First-principles data

Rh5Fe in P4/mmm by DFT-LDA (remark: not the ground state) -> magnetic moment per atom 0.4 Bohr magnetons per atom
wolframite NiWO4 by r2SCAN meta-GGA (remark: not the ground state) -> lattice parameter a 4.583 angstrom, length of lattice vector b 5.661 angstrom, lattice parameter c 4.903 angstrom, ρ 8.003 g/cm^3, ⟨d_NN⟩ 1.874 angstrom, angle β between the conventional lattice vectors a and c 90.16 degrees [measured: a = 4.6, b = 5.666, c = 4.912 Å (powder X-ray diffraction, on the paper's own axes)]
Eu2InBi5 in I4/mmm by r2SCAN meta-GGA (remark: not the ground state) -> average volume per atom 31 Å³/atom
UCo2Ni2In in P-4m2 by SevenNet-0 (machine-learned potential) -> E_form -0.2 eV per atom
Co6Fe3Al2In in Immm, -2.25% uniaxial strain along [100], other dimensions held by DFT (PBEsol) -> DOS near E_F (about ±0.4 eV) 0.509 states/eV per atom, spin polarisation of the electronic states near the Fermi level -14.45 %, largest on-site spin moment 2.766 μB, strain energy per atom 7.038 meV per atom, uniaxial tensile stress (negative in compression) -8.712 GPa
Pb3Cd2S5 in I4/mmm, +1.5% (100) biaxial strain by HISS+SOC -> calculated lowest direct band-gap energy E_dir 0.885 eV, harmonic mean of the directional hole effective masses 0.214 m₀
CsLaSn2O6 in P4/mmm, -0.5% uniaxial strain along [001] by DFT (PBEsol) (remark: doubtful) -> harmonic mean of the directional hole effective masses 2.030 m₀
HfSSe, ultrathin sheet, lattice parameters set to TaSSe values by DFT (PBEsol) -> electron affinity 5.6 eV
ScGe2SbTe5 in P3m1 by r2SCAN+rVV10 -> calculated band gap 0.4 eV
Cd4Mg4Se7Te in Pmm2 by PET-OMat-S (machine-learned potential) (remark: without LO-TO splitting) -> highest-frequency Γ mode without LO–TO splitting 299 1/cm
SbSe2 in C2/m, (001) in-plane biaxial strain of +2%, no out-of-plane cell relaxation by GW (G0W0@r2SCAN) -> calculated lowest direct band-gap energy E_dir 1.388 eV
21H-SiC in P3m1, +3% biaxial strain in the (0001) plane by PET-OMAD-S (machine-learned potential) -> strain energy per atom 31.00 meV per atom, ⟨σ_∥⟩ (tension positive) 15.12 GPa
In2Al3AsSb4 in Cm by rSCAN -> electron effective mass 0.08 m₀
Pd3In4 in R-3m by PET-MAD-S 1.6 (machine-learned potential) -> average volume per atom 21 Å³/atom
AgCuSeO4 in I-4 by r2SCAN meta-GGA -> ρ 5.260 g/cm^3, ⟨d_NN⟩ 1.842 angstrom, lattice parameter a 5.873 angstrom, lattice parameter c 5.755 angstrom, ⟨d_NN⟩ (Se site, 4-fold coordination) 1.679 angstrom
CdSnO2 in Pmn21, +0.75% uniaxial strain along [010] by r2SCAN+rVV10 -> calculated lowest direct band-gap energy E_dir 1.032 eV
Zn5Cu in P4/mmm by DFT (PBEsol) -> average volume per atom 14 Å³/atom
Mg4Ir8Al3Si in Pm-3m by DFT (PBEsol) -> calculated band gap 0.0 eV
RbIF6 in R-3m by PET-MAD-S 1.6 (machine-learned potential) -> wavenumber of the lowest-lying optical phonon at the Brillouin zone centre (negative if imaginary) -63.32 1/cm
Sc3GaAl2N6 in Cm, +0.8% [001] uniaxial strain by r2SCAN meta-GGA -> electron effective mass 0.80 m₀
Nb3Mo3SnGe in R3 by r2SCAN+rVV10 -> DOS near E_F (about ±0.2 eV) 0.377 states/eV per atom
Y3Co4As4 in Immm by r2SCAN+rVV10 -> DOS near E_F (about ±0.4 eV) 0.633 states/eV per atom
Ga5AlN2P4 in P3m1 by TASK -> calculated band gap 0.0 eV
TaNb4Ru5 in P2/m, +2.4% [001] uniaxial strain by DFT (PBEsol) -> average volume per atom 16 Å³/atom
C2H2N2O in Pnma, pressurized to 1 GPa by GW (G0W0@HSE06) -> calculated lowest direct band-gap energy E_dir 7.765 eV
CrIr2Ni9 in P4/mmm by optB88-vdW -> magnetic moment per atom 0.2 Bohr magnetons per atom
L10 FePd by DFT (PBEsol) -> lattice parameter a 2.663 angstrom, lattice parameter c 3.711 angstrom, ρ 10.24 g/cm^3, ⟨d_NN⟩ 2.644 angstrom [measured: a = 2.73, c = 3.73 Å (L1_0, small primitive tetragonal cell)]
Sr4Cu4AsPBi2 in P-6m2 by TASK (remark: doubtful: the gap is so narrow that the bands may be crossed or inverted) -> calculated lowest direct band-gap energy E_dir 0.044 eV
In2Sn7 in P-31m by rSCAN -> DOS near E_F (about ±0.2 eV) 0.422 states/eV per atom
MgCu5S5Se in P3m1, +1.5% (0001) biaxial strain by HSE06 hybrid DFT -> DOS near E_F (about ±0.4 eV) 0.523 states/eV per atom
MoRh in Cmmm by PET-MAD-S 1.6 (machine-learned potential) -> E_form -0.1 eV per atom
antipolar orthorhombic HfO2, +4.5% shear deformation between [001] and [010] by r2SCAN meta-GGA -> ⟨d_NN⟩ 2.060 angstrom, smallest first-neighbour distance of hafnium 2.017 angstrom, first-shell Hf bond distance (max.) 2.225 angstrom